Calculated properties

When BiSbSe<sub>2</sub>Te (R3m, #160) (under uniaxial strain of +1% in the [1-100] direction) is calculated with PET-OMAD-S+D3(BJ) (machine-learned potential), the V/N is 27 Å³ per atom.

We ran PBEsol+D3(BJ) on LiZnF3 (Cmcm) (at 8 GPa) and found that its V/N is 9 Å³ per atom.

When Hg<sub>2</sub>Zn<sub>4</sub>Se<sub>3</sub>Te<sub>3</sub> (P3m1, #156) is calculated with PET-MAD-S 1.6 (machine-learned potential), the V/N is 28 Å³ per atom.

We ran DFT (PBEsol) on PdNi<sub>3</sub> (Pmmm, #47) and found that its V/N is 12 Å³ per atom.

When zinc-blende TiC is calculated with GFN1-xTB (tight binding), the V/N is 12 Å³ per atom. In experiments on TiC (Fm-3m), the volume is 10.13 Å³/atom (diffraction).

When Al<sub>6</sub>P<sub>5</sub>As (P3m1, #156) is calculated with GFN1-xTB (tight binding), the V/N is 21 Å³ per atom.

When PtSi (Fm-3m, #225) is calculated with PET-MAD-S 1.6 (machine-learned potential), the V/N is 16 Å³ per atom. Experiment gives PtSi (Pnma) a volume of 14.79 Å³/atom (diffraction).

We ran rev-vdW-DF2 on PbC2O4 (P-1) (-1% biaxial strain in the (001) plane) and found that its V/N is 13 Å³ per atom.

When gamma-TiAl (P4/mmm, #123) is calculated with DFT (PBEsol), the V/N is 16 Å³ per atom.

We ran PET-OMAD-S (machine-learned potential) on MgCu<sub>2</sub>S<sub>2</sub> (P-4m2, #115) and found that its V/N is 17 Å³ per atom.

When spinel Ni<sub>3</sub>O<sub>4</sub> is calculated with PET-MAD-S 1.6 (machine-learned potential), the V/N is 9 Å³ per atom.

When BeY<sub>3</sub>PS<sub>4</sub> (P-43m, #215) (biaxially strained by -1.5% in the (001) plane) is calculated with PET-MAD-S 1.6 (machine-learned potential), the V/N is 22 Å³ per atom.

When Sn<sub>5</sub>CdO<sub>6</sub> (Cm, #8) is calculated with DFT (PBEsol), the V/N is 17 Å³ per atom.

When fresnoite-type Na<sub>2</sub>VP<sub>2</sub>O<sub>8</sub> is calculated with PBE+U, the V/N is 13 Å³ per atom. Experiment gives Na2VP2O8 (P21/c) a volume of 12.26 Å³/atom (diffraction).

When Bi<sub>2</sub>MnAlO<sub>6</sub> (Amm2, #38) is calculated with DFT (PBEsol), the V/N is 12 Å³ per atom.

We ran DFT (PBE) on GaAlSb<sub>2</sub> (R3m, #160) (P = 0.5 GPa) and found that its V/N is 30 Å³ per atom.